DFT results

crystal  symmetry  system  method  remark  result  measured
tetragonal RuTiSr2O6  P4/mmm  +2.4% biaxial strain in the (001) plane  PET-OMat-S (machine-learned potential)  -  volume 12.7 Å³/atom  -
tetragonal NiPt2Fe  P4/mmm  -  DFT (PBEsol)  -  density of states within about 0.2 eV of the Fermi level 0.793 states/eV per atom; mean Fermi velocity 3.524 10⁵ m/s; spin polarisation near the Fermi level -54.74 %; largest spin moment on one atom 3.251 μB  -
sillimanite (Al2SiO5)  Pnma  +3% biaxial strain in the (100) plane  DFT (PBE)  -  calculated smallest direct gap 4.857 eV  unstrained Al2SiO5 (Pnma): band gap = 9.1 eV (single crystal, XPS valence edge plus core-level electron energy loss onset)
rhombohedral CuSbC2O6  R-3  -  DFT (PBEsol)  -  energy of formation -1.14 eV/atom  -
InGa5N6  Cm  -1.5% biaxial strain in the (001) plane  DFT-LDA  -  volume 11.6 Å³/atom  -
rhombohedral GeSi2N4  R3m  -1.5% uniaxial strain along [0001]  HSE03  -  calculated band gap 3.54 eV  -
tetragonal ordered Hf0.75Zr0.25O2  I-42m  +3% biaxial strain in the (100) plane  HSE06@PBE  -  calculated band gap 6.21 eV  -
PdNi  P-6m2  -1.5% biaxial strain in the (10-10) plane  DFT (PBE)  -  density of states within about 0.2 eV of the Fermi level 1.930 states/eV per atom; mean Fermi velocity 1.975 10⁵ m/s; spin polarisation near the Fermi level -83.09 %; largest spin moment on one atom 0.881 μB; energy relative to the unstrained cell 4.505 meV/atom; mean in-plane stress, positive in tension -3.775 GPa  -
rhombohedral ZnMgSi2O6  R3  -  rigid-ion Morse (force field)  without LO-TO splitting  top optical phonon 920 cm-1  -
rock-salt ZrN  -  +1.2% biaxial strain in the (001) plane  DFT (PBEsol)  -  lowest optical phonon at the zone centre (negative if imaginary) 467.0 cm⁻¹  -
rhombohedral AuCsF2  R-3m  on the lattice of CsAgF2  PBE+D3(BJ)  -  calculated band gap 0.35 eV  -
cubic ordered AlSb0.25As0.75  P-43m  -  PBEsol+D3(BJ)  -  calculated band gap 0.61 eV  -
Ge2Si  P3m1  +3% biaxial strain in the (0001) plane  SevenNet-l3i5 (machine-learned potential)  -  energy relative to the unstrained cell 16.64 meV/atom; mean in-plane stress, positive in tension 3.755 GPa  -
ScGe  Cmcm  -1% biaxial strain in the (100) plane  DFT (PBEsol)  -  longest distance from Sc to its first shell of neighbours 3.005 Å; strain normal to the (100) plane 0.752 %  -
delafossite AlCuO2  R-3m  -  DFT (PBE)  -  lowest optical phonon at the zone centre (negative if imaginary) 152.1 cm⁻¹; mean electronic relative permittivity 5.512; long-wavelength refractive index (mean over directions) 2.348; birefringence (extraordinary less ordinary index) -0.307  electronic permittivity = 3.6 (single crystal, along c, refractive index from interference fringes)
orthorhombic Ga4P2AsSb  Amm2  -  r2SCAN meta-GGA  -  lattice constant a 4.012 Å; lattice constant b 8.027 Å; lattice constant c 11.37 Å; density 4.875 g/cm³; mean distance to the nearest neighbour 2.420 Å; shortest distance from Sb to its first shell of neighbours 2.555 Å  -
tetragonal TiCuKN2  P-4m2  -0.5% biaxial strain in the (001) plane  DFT-LDA  -  volume 14.8 Å³/atom  -
tetragonal Al2RuLa3O9  P4/mmm  -  vdW-DF  -  density of states within about 0.4 eV of the Fermi level 0.187 states/eV per atom  -
InSb-I  -  -  r2SCAN meta-GGA  -  shear modulus (Hill average) 22.32 GPa; Young's modulus (Hill average) 57.04 GPa; elastic constant C11 62.87 GPa; elastic constant C12 32.79 GPa; elastic constant C44 29.08 GPa; Poisson's ratio (Hill average) 0.278  shear modulus = 24.2 GPa (zincblende, isotropic polycrystal average), Young's modulus = 61.9 GPa (zincblende, isotropic polycrystal average), C11 = 66.69 GPa (single crystal, 300 K), C12 = 35.31 GPa (zinc blende, 300 K), C44 = 30.71 GPa (single crystal, 300 K), Poisson's ratio = 0.298 (isotropic average of measured elastic constants)
rhombohedral CrW4  R-3m  -2% biaxial strain in the (11-20) plane  AM05  -  density of states within about 0.2 eV of the Fermi level 0.544 states/eV per atom  -
monoclinic Ir3TiO8  C2/m  +2.4% uniaxial strain along [010]  PBEsol+U  -  density of states within about 0.4 eV of the Fermi level 0.423 states/eV per atom  -
monoclinic ordered Hf0.5Ti0.5O2  Pc  -  MACE-MPA-0 (machine-learned potential)  -  energy of formation -3.44 eV/atom  HfTiO4 (orthorhombic alpha-PbO2 type, disordered, Pbcn): formation enthalpy = -2034 kJ/mol (powder, 298 K, oxide-melt solution calorimetry with tabulated oxide enthalpies)
BaHfO2F2  R3m  at 3 GPa  DFT (PBE)  -  lattice constant a 3.850 Å; lattice constant c 20.36 Å; density 7.354 g/cm³; mean distance to the nearest neighbour 2.200 Å; shortest distance from F to its first shell of neighbours 2.219 Å; longest distance from F to its first shell of neighbours 2.882 Å  -
monoclinic SnMgHgSe2S2  C2  -  DFT (PBEsol)  -  density 5.032 g/cm³; mean distance to the nearest neighbour 2.479 Å; lattice constant a 8.112 Å; lattice constant b 11.04 Å; lattice constant c 5.786 Å; β of the conventional cell 133.9 °  -